Calculated properties

Compound  Symmetry  Case  Theory  Remark  Result  experimental value
ScRuP  P-62m  -  PBE  -  density of states N(E) averaged over approximately EF ± 0.4 eV 0.358 states/eV per atom  -
B1 niobium(IV) carbide(001) slab  -  11.2 Å slab  PBE  -  avg. NN distance rNN 2.182 angstrom; vertical distance between the film's topmost and bottommost nuclei 9.066 angstrom; shortest interatomic contact 2.099 angstrom  -
cubic cadmium(II) selenide(110) slab  F-43m  11.0 Å slab  LDA  doubtful: it includes the strain energy of another functional's geometry  surface energy γ 0.42 J/m2  -
RuNiAl2(110) slab  P4/mmm  6.3 Å slab  SevenNet-l3i5 (machine-learned potential)  -  surface energy γ 1.81 J/m2  -
In3P2Sb  I-4m2  -  PW91  doubtful: it includes the strain energy of another functional's geometry  E_form -0.15 eV/atom  -
calcium subnitride(11-20) slab  R-3m  5.3 Å slab  PBEsol  -  surface energy γ 0.95 J/m2  -
B31 rhodium monogermanide(100) slab  -  5.7 Å slab  PBE  doubtful: it includes the strain energy of another functional's geometry  surface energy γ 1.89 J/m2  -
Ta2GaAl(110) slab  Pmmm  9.3 Å slab  PBEsol  -  density of states N(E) averaged over approximately EF ± 0.2 eV 0.588 states/eV per atom  -
Cd2Zn2S3Se  Pm  -  r2SCAN  -  a 6.967 angstrom; cell length b 4.025 angstrom; lattice parameter c 7.015 angstrom; conventional unit-cell parameter β 109.3 degrees  -
bcc Fe  Im-3m  (111) surface, 4.9 Å film  CHGNet 0.3.0 (machine-learned potential)  -  surface energy γ 1.84 J/m2  Fe (Im-3m): mean surface energy 1.95 J/m²
HfGeO4  I41/a  Al substituting for Ge, 1 in 4  r2SCAN+rVV10  -  total spin moment per cell 1 μ_B; highest spin magnetic moment among all atomic sites 0.118 μ_B  -
NbRu2Al(110) slab  Fm-3m  4.4 Å slab  PBEsol  -  work function φ 4.70 eV  -
TiMoAl6  C2/m  Sn replacing Al (Sn_Al) (next to 8 Al, 3 Mo and 1 Ti), site fraction 1/18  MS2  -  density of states N(E) averaged over approximately EF ± 0.4 eV 0.311 states/eV per atom  -
trigonal Se  P3221  neutral O interstitial, 27-atom cell, from the pure elements  r2SCAN+D3(BJ)-ATM  doubtful: it includes the strain energy of another functional's geometry  E_f -0.05 eV  -
boron nitride  P-6m2  neutral B vacancy (V_B) (site 1 of 2), 36-atom supercell  PBE0  -  calculated maximum bandgap in the neighbourhood of the Fermi energy 3.370 eV; calculated energy of the lowest unoccupied state relative to the highest occupied state 0.000 eV; total spin moment per cell 1.018 μ_B; highest spin magnetic moment among all atomic sites 0.264 μ_B  undoped BN (P-6m2): optical gap 6.04 eV (deep-UV cryogenic micro-photoluminescence of the exciton)
hafnium titanate  Pmmm  -  SevenNet-0+D3(BJ) (machine-learned potential)  -  E_form -3.32 eV/atom  HfTiO4 (orthorhombic alpha-PbO2 type, disordered, Pbcn): formation enthalpy -3.513 eV/atom (powder, 298 K, oxide-melt solution calorimetry with tabulated oxide enthalpies)